Simulation summary

DFT (r2SCAN) predicts that LaRh2As2 [P4/nmm] (+0.75% biaxial strain in the (001) plane) has a strain normal to the (001) plane of -0.849 %.
DFT-PBE gives ordered Sn0.5Ge0.5Si2N4 [Pm] a hole mass (harmonic mean over directions) of 1.227 m_e, a shear modulus (Hill average) of 83.34 GPa, a Young's modulus (Hill average) of 218.5 GPa, a Poisson's ratio (Hill average) of 0.311 and a Vickers hardness (empirical estimate) of 12.59 GPa.
MACE-MPA-0 (machine-learned potential) predicts that RhCuAl [Pmmm] has a lowest optical phonon at the zone centre (negative if imaginary) of -105.0 cm⁻¹.
DFT (r2SCAN) predicts that Nb4AlN5 [C2/m] (-1% (100) biaxial strain) has a longest distance from Al to its first shell of neighbours of 2.088 Å and a strain normal to the (100) plane of 1.167 %.
HSE06@PBE gives Ga4AlAs5 [Cm] (on the lattice of Ga4AlP5) a calculated smallest direct gap of 2.263 eV. Experiment gives Al0.2Ga0.8As (alloy, F-43m) a band gap of 1.76 eV (film, low temperature, -400 mV bias, photocurrent onset).
DFT-PBE gives Cu3SSe2 [Cmcm] an elastic Debye temperature of 249.3 K.
DFT (r2SCAN) predicts that Sr2HfTaO6 [I4/m] (remark: doubtful: it includes the strain energy of another functional's geometry) has a formation energy of -3.4 eV per atom.
MACE-MPA-0+D3(BJ) (machine-learned potential) gives AgBiAsI [R3m] an elastic constant C44 of 7.93 GPa, a Poisson's ratio (Hill average) of 0.398, a longitudinal speed of sound in a polycrystal of 2.545 km/s, a transverse speed of sound in a polycrystal of 1.046 km/s and an elastic Debye temperature of 116.5 K.
DFT (r2SCAN) gives In4O4TeSe [Cmmm] (lattice fixed to that of Bi4O4TeSe) a density of states within about 0.2 eV of the Fermi level of 0.246 states/eV per atom.
DFT-PBE gives CdZnNbVO7 [P1] (-1% (001) biaxial strain) a lattice constant a of 5.310 Å, a lattice constant b of 5.375 Å, a lattice constant c of 5.958 Å, a density of 4.535 g/cm³, a mean distance to the nearest neighbour of 1.826 Å and a shortest distance from Nb to its first shell of neighbours of 1.854 Å.
HSEsol gives an ultrathin sheet of elemental silicon (remark: doubtful) a work function of 4.7 eV.
DFT-PBE predicts that GaAl2AsSb2 [Imm2] (under an applied pressure of 6 GPa) (remark: without LO-TO splitting) has a highest zone-center phonon of 380 cm⁻¹.
DFT-PBEsol gives L12 Ni3Ge [Pm-3m] a lattice constant a of 3.528 Å, a density of 9.402 g/cm³ and a mean distance to the nearest neighbour of 2.495 Å. When Ni3Ge (Pm-3m) is measured, a = 3.572 Å.
GFN1-xTB (tight binding) predicts that gallium(III) phosphide [R-3m] has a volume of 24 Å³ per atom. Measurements on GaP (F-43m) find a volume of 20.24 Å³/atom (diffraction).
HSE06@PBE predicts that NaBiSeTe [P3m1] has a calculated smallest direct gap of 1.114 eV.
DFT-PBEsol gives ordered Rb0.5Li0.5NbS3 [R32] a volume of 21 Å³ per atom.
DFT-PBEsol gives YRu3Si2 [P6/mmm] (biaxially strained by +3% in the (10-10) plane, cell otherwise fixed) an energy relative to the unstrained cell of 38.24 meV/atom and a mean in-plane stress, positive in tension of 12.28 GPa.
CHGNet 0.3.0 (machine-learned potential) predicts that ordered Cd0.5Zn0.5S0.5Se0.5 [Pmm2] (+3.6% [010] uniaxial strain) has a volume of 25 Å³ per atom.
r2SCAN+rVV10 predicts that MnFePdNi5 [P4/mmm] has a magnetic moment of 1.3 μB per atom.
DFT-PBEsol gives TiSi2C3 [P3m1] a volume of 11 Å³ per atom.
DFT (r2SCAN) gives B2 AuCd [Pm-3m] (+2.4% biaxial strain in the (001) plane) a lowest optical phonon at the zone centre (negative if imaginary) of 104.7 cm⁻¹.
DFT-PBE predicts that ordered CuGa0.5Al0.5S2 [I-4] has a calculated smallest direct gap of 1.041 eV.
hybrid DFT (HSE06) gives CsRbPdHgI6 [P42/mmc] a calculated band gap of 1.9 eV.
optB86b-vdW gives zinc tin nitride [P-6m2] a calculated band gap of 0.0 eV.
SevenNet-l3i5 (machine-learned potential) predicts that aluminium sulphide [R-3c] (+3% (0001) biaxial strain) (remark: without LO-TO splitting) has a highest zone-center phonon of 392 cm⁻¹.
DFT-PBE gives ordered Sn0.25Si1.75GeC [P3m1] (remark: doubtful: it includes the strain energy of another functional's geometry) a formation energy of 0.3 eV per atom.
DFT-PBE gives iron platinum [Pm-3m] (remark: not the ground state) a formation energy of -0.1 eV per atom. Measurements on FePt (P4/mmm) find a formation enthalpy of -45.9 kJ/mol (give or take 0.02).
PBE+D3(BJ) predicts that SnTiSe4 [P-3m1] has a density of states within about 0.2 eV of the Fermi level of 0.213 states/eV per atom, a shear modulus (Hill average) of 21.69 GPa, a Young's modulus (Hill average) of 54.68 GPa, an elastic constant C11 of 111.9 GPa, an elastic constant C12 of 28.16 GPa and an elastic constant C13 of 16.70 GPa.
rVV10 gives MoPtSe4 [P2/m] a volume of 22 Å³ per atom.
PET-MAD-S 1.6+D3(BJ) (machine-learned potential) predicts that Cd3Hg3SeTe5 [Cm] (-1% [100] uniaxial strain) has a volume of 34 Å³ per atom.
DFT-PBEsol gives zabuyelite (dilithium carbonate) [C2/c] (+0.8% (001) biaxial strain) a calculated band gap of 5.0 eV. Experiment gives unstrained Li2CO3 (C2/c) an optical gap of 7.5 eV (roughly, between 7.1 and 7.6 eV by the onset's assumed shape, at 295 K, by reflection electron energy loss spectroscopy).
GFN1-xTB (tight binding) gives AlB3N4 [Imm2] (under an applied pressure of 0.5 GPa) a volume of 11 Å³ per atom.